Simulation summary

Crystal & Space group & System & expt. & Theory & Remark & ω$_{max}$(Γ) [cm-1] \\
\hline
MoTiS$_4$ & Cmmm & - & - & DFT (PBE) & without LO-TO splitting & 421 \\
Li$_4$AsH & I4$_1$/a & -1.5% [001] uniaxial strain & - & r2SCAN+D3(BJ)-ATM & without LO-TO splitting & 964 \\
protactinium(IV) chloride & I4$_1$/amd & cell parameters taken from PaBr$_4$ & - & MACE-MPA-0 (machine-learned potential) & without LO-TO splitting & 254 \\
NbTa$_3$ & Cmmm & - & - & SevenNet-l3i5 (machine-learned potential) & without LO-TO splitting & 174 \\
Pd$_2$NBr & P4$_2$ & - & - & PET-MAD-S 1.6 (machine-learned potential) & without LO-TO splitting & 799 \\
MgZnO$_2$ & P3m1 & (10-10) biaxial strain, ε = -2% & - & DFT (PBEsol) & without LO-TO splitting & 661 \\
PAsO4 & Pnma & -1.6% biaxial strain in the (001) plane & - & PBE+D3(BJ) & without LO-TO splitting & 1209 \\
Fe9PtPd2 & Cmmm & - & - & PET-OMat-S (machine-learned potential) & without LO-TO splitting & 270 \\
niobium monophosphide & I4$_1$md & (001) biaxial strain, ε = -2% & unstrained NbP (I41md): highest zone-centre phonon 391 cm⁻¹ (single crystal, Raman at room temperature) & MACE-MPA-0 (machine-learned potential) & without LO-TO splitting & 299 \\
SnSiO$_4$ & Cmmm & - & - & PET-MAD-S 1.6 (machine-learned potential) & without LO-TO splitting & 853 \\
titanium(IV) oxide & P4$_2$/nmc & cell parameters taken from HfO$_2$ & unstrained TiO2 (rutile, P42/mnm): highest zone-centre phonon 826 cm⁻¹ (B2g, highest Raman-active mode) & DFT (PBEsol) & without LO-TO splitting & 569 \\
Zr$_3$TiO$_8$ & P-43m & - & - & DFT (PBEsol) & without LO-TO splitting & 725 \\
Pd2Au3Ag2Si3 & P2/m & - & - & PET-OMat-S (machine-learned potential) & without LO-TO splitting & 377 \\
CuAlSSe & R3m & under biaxial strain of -2.25% in the (11-20) plane, other dimensions fixed & - & PET-MAD-S 1.6 (machine-learned potential) & without LO-TO splitting & 543 \\
CSi$_2$N$_4$ & P2$_1$/m & - & - & PET-OMAD-S (machine-learned potential) & without LO-TO splitting & 1196 \\
PbSrHf$_2$O$_6$ & Pmm2 & - & - & SevenNet-l3i5+D3(BJ) (machine-learned potential) & without LO-TO splitting & 747 \\